Calculated properties

formula; symmetry; functional; remark; result; lab value
(0001) Sc10Ge3Sb3 surface; P-62m, hexagonal; RPBE; -; "*NH adsorption energy ΔE from RPBE -2.06 eV; *NH2 adsorption energy ΔE from RPBE -1.57 eV; E_ads(NH) − E_ads(NH2) (RPBE) -0.48 eV"; -
MgAuGa; P-62m, hexagonal; r2SCAN; -; formation enthalpy -0.45 eV/atom; -
Cu24Ti4OsMo3Se32; I-42m, tetragonal; r2SCAN; the magnetic order is undecided; magnetic moment per atom 0.00 μB per atom; -
LiZnPS4; I-4, tetragonal; an optimally tuned hybrid with spin-orbit coupling; -; computed bandgap 4.69 eV; band gap 3.38 eV (powder, optical gap)
Ba4Dy2Cu6NiO15; Cmmm; r2SCAN; 4f moments left out; magnetic moment per atom 0.00 μB per atom; -
Sr15ZnGe16O48; Cm, monoclinic; r²SCANh; -; "density ρ 6.33 g/cm^3; E_compound − E_competing phases 107 meV/atom"; -
Ti2Sn3O10; P4_2/mnm, tetragonal; derived from HSE06, and from the study of self-trapping (r²SCAN, with the carrier's self-interaction removed), with any spin-orbit correction; -; computed bandgap with any SOC correction, minus the depth of the hole polaron level 2.27 eV; -
BaMg2O3; C2/m, monoclinic; r2SCAN; -; volume 16.0 Å³ per atom; -